Within DFT (PBEsol), substitutional nitrogen on the oxygen site (site 1 of 3) in Ge1 Mg1 O6 Sc2 (P2<sub>1</sub>/c) (substitution level 1/24) is found to have a total magnetic moment per cell of 1 Bohr magnetons and a largest on-site spin moment of 0.553 Bohr magnetons.
Within r2SCAN meta-GGA, an Al1 As3 Ga2(11-20) slab (P3m1) (slab thickness = 4.1 Å) is found to have an IP of 5.62 eV.
Within DFT (PBEsol), a hafnium mononitride(10-10) slab (P6<sub>3</sub>/mmc) (slab thickness = 8.1 Å) is found to have an average distance from each atom to its closest neighbor of 2.195 Å, a film thickness t from the outermost nuclear positions of 6.775 Å and a shortest interatomic distance d<sub>min</sub> of 2.161 Å.
Within DFT (PBEsol), the neutral hydrogen interstitial in ordered Sn<sub>0.5</sub>Si<sub>4.5</sub>C (Cm) (supercell of 36 atoms) is found to have a largest atomic shift in the host crystal of 0.909 Å.
Within r2SCAN meta-GGA, a half-Heusler TaFeSb(110) slab (slab thickness = 8.3 Å) is found to have a work function Φ of 4.19 eV.
Within DFT (PBE), ordered GaP<sub>0.5</sub>As<sub>0.5</sub> (P3m1) is found to have a calculated lowest direct bandgap of 0.938 eV. As measured, GaP0.5As0.5 (alloy, F-43m) has a smallest direct gap of 2.04 eV (polycrystal, 1e+17 carriers per cm³, 300 K, electroreflectance).
an ordered Hf<sub>0.5</sub>Ti<sub>0.5</sub>N(100) slab (P4/nmm) (slab thickness = 4.7 Å) was studied in PET-OMAD-S (machine-learned potential), where its surface energy per unit area equals 2.96 J m⁻².
Substitutional indium on the germanium site in Ga2 Ge1 Mg1 N4 (Pmm2) ((001) biaxial strain ε<sub>∥</sub> = +2% (ordered-cell indexing), 1 of 4 sublattice sites) was studied in DFT (PBEsol), where its lattice parameter along the a axis equals 3.248 Å, its unit-cell parameter b equals 6.614 Å, its c equals 4.495 Å, its average bond length at the dopant site (4 nearest neighbors) equals 2.123 Å and its volume change per atom equals 2.182 %.
A thin film exposing the (100) face of vanadium dioxide (~11 Å thick) was studied in r2SCAN meta-GGA, where its work function Φ equals 5.76 eV.
ordered Sn<sub>0.5</sub>Si<sub>0.5</sub>O<sub>2</sub> (C222<sub>1</sub>) was studied in DFT (PBEsol), where its lattice parameter along the a axis equals 7.210 Å, its unit-cell parameter b equals 7.235 Å and its c equals 7.475 Å.
Within DFT (PBEsol), C2 Li1 Mo1 (R-3m) is found to have a N(E) within ~0.2 eV of E<sub>F</sub> of 0.365 states/eV per atom and a ⟨v<sub>F</sub>⟩ of 4.424 10⁵ m/s.
Substitutional gallium on the germanium site (next to 5 Ge and 5 W) in Ge1 Si1 W1 (Amm2) (substitution level 1/8) was studied in DFT (PBEsol), where its ΔE<sub>sub</sub> equals -0.22 eV.
A neutral selenium antisite on the tellurium site (site 3 of 3) in a sheet of Hf3 S1 Se2 Te3 (pure-element reservoirs, 27-atom supercell) was studied in DFT (PBE), where its energy of formation equals -0.75 eV.
Within DFT (PBEsol), Co1 Fe2 Ni2 (I4mm) (remark: doubtful) is found to have a N(E) within ~0.4 eV of E<sub>F</sub> of 1.135 states/eV per atom and a spin polarization P close to the Fermi level of -36.24 %.
a C40 niobium disilicide(0001) slab (P6<sub>4</sub>22) (slab thickness = 8.8 Å) was studied in PET-OMAD-S (machine-learned potential), where its surface energy per unit area equals 2.13 J m⁻².
Mo1 S2 Se2 W1 (P-6m2) was studied in HSE03, where its calculated width of the largest electronic gap close to E<sub>F</sub> equals 0.896 eV and its calculated energy gap between occupied and unoccupied states equals 0.896 eV. In the lab, Mo1 S2 Se2 W1 (alloy, P63/mmc) shows an optical gap of 1.74 eV (nanostructure, UV-Vis absorbance).
a tantalum diarsenide(001) slab (C2/m) (slab thickness = 13.5 Å) was studied in DFT (PBEsol), where its surface energy per unit area equals 2.07 J m⁻².
The (001) surface plane of niningerite (magnesium sulphide) (slab thickness = 10.4 Å) was studied in DFT (PBE) (remark: doubtful: it includes the strain energy of another functional's geometry), where its surface energy per unit area equals 0.37 J m⁻².
Within r2SCAN meta-GGA, Al1 Ga1 S3 (C2/m) is found to have a conduction-band effective mass of 0.47 m_e.
Ga2TeSe (P-3m1) was studied in PBE+D3(BJ), where its direction-averaged hole mass m<sub>h</sub> (harmonic mean) equals 0.130 m_e.
The (001) surface of GeSiO4 (P21/c) (7.0 Å film) was studied in HSE06@PBE, where its calculated band gap equals 4.83 eV.
Within DFT (PBEsol), the (11-20) surface of TiCu (P-6m2) (6.6 Å film) is found to have a work function Φ of 3.63 eV.
Within r2SCAN+rVV10, substitutional phosphorus on the sulfur site (site 3 of 3) in ordered WS<sub>1.5</sub>Te<sub>0.5</sub> (P3m1) (substitution level 1/12) (remark: doubtful: it includes the strain energy of another functional's geometry) is found to have a ΔE<sub>sub</sub> of 1.60 eV.
As1 P1 Si1 Zn1 (R3m) was studied in revPBE+D3(BJ), where its N(E) within ~0.4 eV of E<sub>F</sub> equals 0.072 states/eV per atom.